First-principles data

Within PET-OMat-S+D3(BJ) (machine-learned potential), ZnO in F-43m is found to have an atomic volume of 12.1 Å³ per atom. Experiment gives ZnO (P63mc) a volume of 11.80 Å³/atom (diffraction).
Ga2Ni3Mn in P-3m1, no. 164 (-1.5% biaxial strain in the (0001) plane) was studied in PBEsol, where its total magnetic moment per atom equals 0.63 Bohr magnetons per atom.
Within r²SCAN+D3(BJ)-ATM, NaBC in P63/mmc (+3% biaxial strain in the (0001) plane, other dimensions held) is found to have an elastic strain energy of 28.70 meV/atom and an average in-plane stress (tensile positive) of 15.32 GPa.
Within RPA@r²SCAN, Al2ZnB6 in P6/mmm, no. 191 is found to have an E_form of 0.03 eV atom⁻¹.
AlCuS2 in P6_3/mmc, no. 194 was studied in r²SCAN, where its atomic volume equals 18.5 Å³ per atom. Experiment gives AlCuS2 (I-42d) a volume of 18.57 Å³/atom (diffraction).
YCu3Al2 in P6/mmm was studied in r²SCAN, where its average DOS within approximately ±0.2 eV of the Fermi level equals 0.417 states/eV per atom, its direction-averaged Drude plasma frequency equals 5.429 eV, its ħω_p,ab equals 5.199 eV, its c-axis Drude plasma frequency equals 5.862 eV, its (ρλ)_avg over directions equals 11.18 10⁻¹⁶ Ω m² and its basal-plane resistivity scaling figure of merit (ρ0λ) equals 11.43 10⁻¹⁶ Ω m².
Within PET-OMAD-S (machine-learned potential), K3Sb in P63/mmc is found to have an elastic tensor component C44 of 4.50 GPa, a Poisson's ratio (Voigt–Reuss–Hill average) of 0.277, an aggregate compressional wave velocity VP of 2.966 km s⁻¹, a transverse sound velocity vt of the polycrystalline aggregate of 1.647 km s⁻¹ and a θD from the mean sound velocity of 157.5 K.
Within WC, Sn3Ge3S3Te2Se in Cm, no. 8 (remark: doubtful: it includes the strain energy of another functional's geometry) is found to have an E_form of -0.27 eV atom⁻¹.
TaLi7O6 in R3, no. 146 (+2.4% biaxial strain in the (0001) plane) was studied in HSE06, where its computed direct band gap equals 5.832 eV.
Within HSE06, Cu2CoCaO4 in P4/mmm, no. 123 (remark: doubtful: the cells may be in different spin or electronic states, so their differences needn't come from the stated change) is found to have a computed electronic band gap of 0.50 eV.
Within MS2, W8AlC3 in P422 (remark: doubtful: it includes the strain energy of another functional's geometry) is found to have an E_form of 0.45 eV atom⁻¹.
Within optB86b-vdW, GaInAs2O8 in P-1, no. 2 is found to have a directionally averaged hole effective mass (harmonic mean) of 1.492 m_e.